Computed values

Ba2InSbSe5 (Cmc21) | MACE-MPA-0 (machine-learned potential) | volume: 31 Å³/atom [measured: volume = 29.56 Å³/atom (153 K, diffraction)]
GeSi5N8 (I-4, #82), -1% uniaxial strain along [110] | PBEsol | volume: 10 Å³/atom
La2CdMoO6 (R-3, #148), -3% biaxial strain in the (0001) plane | PBEsol | volume: 13 Å³/atom
Lu2CoGa3 (P63/mmc, #194) | PBE | volume: 18 Å³/atom [measured: volume = 18.46 Å³/atom (diffraction)]
cubic perovskite CsHgF3 (Pm-3m, #221), +2% biaxial strain in the (001) plane | PET-MAD-S 1.6 (machine-learned potential) | volume: 20 Å³/atom [measured: unstrained CsHgF3 (Pm-3m): volume = 19.09 Å³/atom (diffraction)]
In2B3N3P2 (Cm) | r²SCAN | volume: 12 Å³/atom
SrNiSi2O6 (C2/c, #15) | PET-OMat-S (machine-learned potential) | volume: 12 Å³/atom
TiYAl2O6 (I-42m, #121) | PBEsol | volume: 10 Å³/atom
Si7C6Ge (R3m, #160), at 1.5 GPa | GFN1-xTB (tight binding) | volume: 13 Å³/atom
HfZr3O8 (I-42m, #121), -0.75% biaxial strain in the (110) plane | PBEsol | volume: 11 Å³/atom
Cu2HN (R3m, #160) | PBE+D3(BJ) | volume: 10 Å³/atom
SnCdGe2Sb4 (Cm, #8) | PET-OMat-S (machine-learned potential) | volume: 33 Å³/atom
HfTi3C2N2 (Pmm2), -3% uniaxial strain along [010] | PBEsol | volume: 10 Å³/atom
zinc-blende gallium monoarsenide (F-43m, #216) | r2SCAN+rVV10 | volume: 23 Å³/atom [measured: volume = 22.59 Å³/atom (diffraction)]
cadmium monoxide (F-43m, #216) | SCAN | volume: 16 Å³/atom [measured: CdO (Fm-3m): volume = 12.94 Å³/atom (diffraction)]
Ba2ZnTeO6 (Fm-3m) | PET-OMAD-S (machine-learned potential) | volume: 14 Å³/atom
AuCu3O8 (Amm2, #38) | PBE | volume: 12 Å³/atom
Hf2VTiSi4 (Pm) | PBEsol | volume: 15 Å³/atom
bismuth(I) chloride (C2/m, #12) | PET-MAD-S 1.6+D3(BJ) (machine-learned potential) | volume: 32 Å³/atom
ZnTiMoO6 (Cm) | RPBE | volume: 13 Å³/atom
CoNi3GeSi3 (Pm), +1% biaxial strain in the (001) plane | GFN1-xTB (tight binding) (remark: doubtful: it relaxed to a cell whose proportions differ from the given one's by over 8%) | volume: 13 Å³/atom
hafnium(IV) silicate (R-3m, #166), +1.5% biaxial strain in the (0001) plane | LDA | volume: 23 Å³/atom [measured: unstrained HfSiO4 (I41/amd): volume = 10.73 Å³/atom (diffraction)]
TiSnSe4 (P3m1, #156), +2% biaxial strain in the (0001) plane | PBE+D3(BJ) | volume: 24 Å³/atom
palladous bromide (C2/c, #15) | PBE+D3(BJ) | volume: 27 Å³/atom [measured: volume = 27.39 Å³/atom (diffraction)]
Hg2STe (P3m1) | Stillinger-Weber (force field) | volume: 29 Å³/atom
beta-NaS (P63/mmc), +0.5% uniaxial strain along [0001] | PBE+D4 | volume: 22 Å³/atom [measured: unstrained NaS (R-3m): volume = 26.23 Å³/atom (diffraction)]
In4Ga3PAs6 (R3m, #160), -1% uniaxial strain along [0001] | r²SCAN | volume: 25 Å³/atom
columbium carbide (F-43m, #216) | LDA+SOC | volume: 14 Å³/atom [measured: NbC (Fm-3m): volume = 11.16 Å³/atom (diffraction)]
Ta3Ru2 (P4/mmm), +0.5% biaxial strain in the (100) plane | PET-MAD-S 1.6 (machine-learned potential) | volume: 16 Å³/atom
rock-salt silver monobromide | PET-OMat-S (machine-learned potential) | volume: 25 Å³/atom [measured: volume = 24.04 Å³/atom (diffraction)]
beta-trimagnesium diarsenide (P-3m1, #164) | PW91 | volume: 22 Å³/atom [measured: Mg3As2 (Pn-3m): volume = 22.70 Å³/atom (diffraction)]
MnFeCo6 (P4/mmm, #123) | PET-OMat-S (machine-learned potential) | volume: 11 Å³/atom